Computed values

Nb$_3$TaMo$_4$ in P4/mmm by DFT (PBEsol) -> energy of formation -0.1 eV per atom
L12 TiPt$_3$, uniaxial strain ∥ [110]: -2% by PET-OMAD-S (machine-learned potential) -> volume 15 Å³ per atom [experiment: unstrained TiPt3 (Pm-3m): volume = 14.80 Å³/atom (diffraction)]